First-principles data

ordered Sn0.25Ge0.125Si0.625 [P3m1], -1.6% biaxial strain in the (0001) plane
functional: PET-OMat-S (machine-learned potential)
mean atomic volume: 23.8 Å^3/atom

WH [P63/mmc], -4.5% biaxial strain in the (0001) plane
functional: LDA
mean atomic volume: 8.1 Å^3/atom

NiNa2O2 [R-3m]
functional: r2SCAN
mean atomic volume: 14.3 Å^3/atom
measured: NiNa2O2 (Cmc21): volume 11.84 Å³/atom (diffraction)

VNb3Ta2 [R-3m]
functional: r2SCAN
mean atomic volume: 17.6 Å^3/atom

ordered Mg0.25Hg0.25Zn0.5Se [P-4m2]
functional: HSE06
mean atomic volume: 25.4 Å^3/atom

GaInS3 [Cmc21], -2% uniaxial strain along [100]
functional: MACE-MPA-0+D3(BJ) (machine-learned potential)
mean atomic volume: 21.8 Å^3/atom

RhIn2Cu3O6 [C2/m]
functional: LDA
mean atomic volume: 12.5 Å^3/atom

Pd3In [R-3m]
functional: HSE12
mean atomic volume: 16.0 Å^3/atom

W2VTi [F-43m]
functional: LDA
mean atomic volume: 14.6 Å^3/atom

Ca3AuAl3Ge2 [P-62m]
functional: PBEsol
mean atomic volume: 20.2 Å^3/atom

Cs2VI3F [Immm]
functional: HISS
mean atomic volume: 37.2 Å^3/atom

Ti2CuAl3 [R-3m]
functional: TM
mean atomic volume: 14.9 Å^3/atom

Al3PtLa2 [R-3m]
functional: BEEF-vdW
mean atomic volume: 21.5 Å^3/atom

AuAg2Hf [I4/mmm]
functional: HSE06
mean atomic volume: 18.1 Å^3/atom

TaNbWMo [I4/mmm], -1% biaxial strain in the (001) plane
functional: MACE-MPA-0 (machine-learned potential)
mean atomic volume: 16.8 Å^3/atom

LiLaSTe [R-3m], -0.75% biaxial strain in the (10-10) plane
functional: HSE12s
mean atomic volume: 27.5 Å^3/atom